Calculated properties

| Crystal | Symmetry | Case | Theory | Remark | Result | experiment |
|---|---|---|---|---|---|---|
| rhombohedral TiMo$_4$ | #166 | - | r2SCAN meta-GGA | - | lattice constant a 4.444 Å; lattice constant c 13.69 Å; density 9.182 g/cm³; mean distance to the nearest neighbour 2.699 Å | - |
| tetragonal Hf$_4$SnPbAs$_6$ | #121 | +1.6% biaxial strain parallel to (100) | DFT (PBEsol) | - | volume 20.5 Å³ per atom | - |
| tetragonal Ca$_2$MgF$_6$ | #139 | - | DFT (PBEsol) | - | volume 12.2 Å³ per atom | - |
| rhombohedral B$_6$P | #166 | P = 5 GPa | PET-MAD-S 1.6 (machine-learned potential) | - | mean lattice thermal conductivity at 300 K 147.3 W/(m K); lattice thermal conductivity across the c axis at 300 K 157.1 W/(m K); lattice thermal conductivity along the c axis at 300 K 127.7 W/(m K); mean lattice thermal conductivity at 300 K with a single isotope of each element 162.6 W/(m K) | B6P (rhombohedral, R-3m) at ambient pressure: thermal conductivity 0.38 W/(cm K); B6P (boron carbide type, R-3m) at ambient pressure: thermal conductivity 38 W/(m K) (polycrystal, 300 K) |
| trigonal Cd$_3$Mg$_3$S$_2$Se$_4$ | #156 | - | DFT (PBEsol) | - | hole mass (harmonic mean over directions) 0.431 m_e; shear modulus (Hill average) 15.37 GPa; Young's modulus (Hill average) 41.97 GPa; elastic constant C11 74.40 GPa; elastic constant C12 44.34 GPa | - |
| CrNiO3 | R-3 | - | DFT-LDA | - | density of states within about 0.2 eV of the Fermi level 0.604 states/eV per atom; largest spin moment on one atom 1.543 μB | - |
| hexagonal Ti$_3$FeIrGa$_3$ | #174 | - | BEEF-vdW | - | formation energy -0.51 eV per atom | - |
| monoclinic ordered In$_{0.25}$Ga$_{0.25}$Al$_{0.5}$Sb$_{0.5}$As$_{0.5}$ | #8 | - | OFR2 | doubtful: it includes the strain energy of another functional's geometry | formation energy -0.06 eV per atom | - |
| rhombohedral Li$_4$AgCl$_5$ | #160 | - | DFT-LDA | - | electron effective mass 0.67 electron masses | - |
| tetragonal MoRu$_3$Cu$_2$ | #123 | - | r2SCAN meta-GGA | - | resistivity times mean free path, ρλ (along c) 9.611 10⁻¹⁶ Ω m² | - |
| monoclinic PbCdSn$_2$Se$_4$ | #10 | [100] axis strained by +1.5%, remaining dimensions unchanged | r2SCAN meta-GGA | - | lowest optical phonon at the zone centre (negative if imaginary) -33.80 cm⁻¹ | - |
| cubic CuS | #225 | - | BLYP | - | volume 15.9 Å³ per atom | CuS (P63/mmc): volume 16.82 Å³/atom (55 K, diffraction) |
| beta-ZrSi | Cmcm | +2.4% uniaxial strain along [010], other dimensions held | HSE06 hybrid DFT | - | calculated band gap 0.00 eV | unstrained ZrSi (B27, Pnma): band gap 0 eV (metallic, no gap) |
| YCo2BSi | I4mm | - | DFT (PBEsol) | without LO-TO splitting | highest zone-center phonon 496 cm⁻¹ | - |
| Ca2Rh3P | R-3m | - | BLYP | - | formation energy -0.82 eV per atom | - |
| Ac2SeSBr2 | P-4m2 | +1% biaxial strain in the (001) plane | HSE06 hybrid DFT | - | calculated smallest direct gap 4.161 eV | - |
| SrP2O6 | P-31m | - | DFT (PBEsol) | - | calculated smallest direct gap 6.039 eV | - |
| orthorhombic TiV$_3$C$_4$ | #25 | - | HSE06 hybrid DFT | - | volume 11.5 Å³ per atom | - |
| Ag4SnSb | C2/m | - | HSE06 hybrid DFT | - | lowest optical phonon at the zone centre (negative if imaginary) 34.45 cm⁻¹ | - |
| tetragonal Pt$_2$AgZn | #123 | - | DFT (PBEsol) | - | formation energy -0.28 eV per atom | - |
| hexagonal K$_3$P | #194 | +3.6% biaxial strain parallel to (0001) | DFT (PBEsol) | - | volume 36.5 Å³ per atom | - |
| cubic Sc$_6$Al$_2$CO | #225 | - | HSEsol | - | lowest optical phonon at the zone centre (negative if imaginary) 121.6 cm⁻¹ | - |
| WTiRh6 | P-6m2 | - | optB88-vdW | - | density of states within about 0.2 eV of the Fermi level 0.711 states/eV per atom | - |
| hexagonal SnO | #186 | - | r²SCAN+rVV10 | - | volume 16.6 Å³ per atom | SnO (P4/nmm): volume 17.48 Å³/atom (diffraction) |